Within r²SCAN, tetragonal MgSc4Se5 (space group I4/m) is found to have a mean net atomic charge of Mg from Bader analysis of 1.69 e, a mean net atomic charge of Sc from Bader analysis of 1.58 e and a mean net atomic charge of Se from Bader analysis of -1.60 e. Within r²SCAN, monoclinic Nb8V2Mo (space group C2/m) is found to have an E_f of 0.00 eV per atom. monoclinic Cs2InAcBr6 (space group P21/c) was studied in r2SCAN+rVV10, where its E_f equals -1.89 eV per atom. monoclinic Pd5ZnAl6 (space group P2/m) was studied in r²SCAN, where its bare Drude plasma energy equals 6.71 eV, its lowest unscreened intraband plasma energy over electric-field directions equals 6.30 eV, its lowest plasmon energy equals 17.49 eV, its negative of the ratio of the real to the imaginary part of the permittivity at 633 nm equals 0.13, its total solar absorptance of an opaque surface equals 33 % and its visible light transmittance of a 10 nm film equals 33 %. CoNi2Pt (space group Pmm2) was studied in r²SCAN, where its ε2 at 0.5 eV excluding the intraband (Drude) term equals 85, its ε2 at 0.75 eV excluding the intraband (Drude) term equals 63, its ε2 at 1 eV excluding the intraband (Drude) term equals 44, its ε2 at 1.25 eV excluding the intraband (Drude) term equals 40, its ε2 at 1.5 eV excluding the intraband (Drude) term equals 32 and its ε2 at 2 eV excluding the intraband (Drude) term equals 26. orthorhombic GdNi4Si (space group Cmmm) was studied in r²SCAN, where its net magnetization equals 1.03 T and its spin polarization P at the Fermi energy equals 4 %. Measurements on GdNi4Si (Cmmm) find a saturation moment per atom of 1.2 μB (powder, 5 K, magnetisation in 50 kOe). monoclinic KEuPS4 (space group P21/m) was studied in r2SCAN+rVV10, where its electron effective mass equals 0.92 mₑ. Within r²SCAN, rhombohedral Sc2MgPd4Sn (space group R-3m) is found to have a Sc-site Vzz of -0.08 ×10²¹ V/m², an electric field gradient asymmetry η at the scandium nucleus of 0.00, an unsigned quadrupole coupling constant (QCC) of Sc of 0.435 MHz, a max. NQR freq. (Sc) of 0.093 MHz, a Mg-site Vzz of 0.02 ×10²¹ V/m² and a Sn-site Vzz of 0.93 ×10²¹ V/m².